First-principles data

Compound; Space group; Theory; Result; experiment
rock-salt SiC; Fm-3m; r²SCAN+D3(BJ); atomic volume 8 A^3/atom; SiC (R3m): volume = 10.33 Å³/atom (diffraction)
beta-CsCl; -; HSE06@PBE; calculated minimum direct band gap 6.210 eV; CsCl (Pm-3m): band gap = 8.3 eV
CdSn2CuO4; Imm2; PBE; "theoretical density 5.416 g/cm^3; average nearest-neighbour interatomic distance 2.084 Å; a-axis lattice constant 5.534 Å; lattice parameter b 5.607 Å; c 9.432 Å; mean distance d_avg of the 4 nearest atoms from the Cu site 1.991 Å"; -
wurtzite CdSe; P63mc; HSE06; calculated minimum direct band gap 1.190 eV; band gap = 1.74 eV (hexagonal)